Calculated properties

HgFe2(AsO4)2(OH)2 [P21/c, no. 14] by r²SCAN+U → magnetization M 0.0 μB per atom
ZnInAsTe [Pmn21, no. 31] by HSE06 → theoretical lowest direct bandgap 1.13 eV, theoretical SOC-corrected band gap 0.93 eV, density 5.53 g cm⁻³, ΔE vs. competing phases 11 meV per atom
K2WO4 [C2/m], (100) surface by r²SCAN+U → E_surf 0.3 J m⁻²
A15 V3Si, (221) face by r²SCAN → E_surf 2.6 J m⁻²
AgPN2 [I-42d], (101) surface by r²SCAN (remark: may be polar) → E_surf 1.6 J m⁻²
cubic Lu2Ge2O7 by r²SCAN → high-frequency dielectric constant ε∞ (r2SCAN) 4.10
hcp Cd by anisotropic Eliashberg theory in PBEsol (remark: relaxed again to a c axis 6% shorter than its try's) → superconducting critical temperature Tc (anisotropic Migdal–Eliashberg) 0.3 K; vs observed: superconducting temperature 0.52 K (bulk)
BaCeO3 [Pnma, no. 62] by r²SCAN → heat of formation -3.4 eV per atom; vs observed: formation enthalpy -1690 kJ/mol (298.15 K, solution calorimetry in HCl + KI)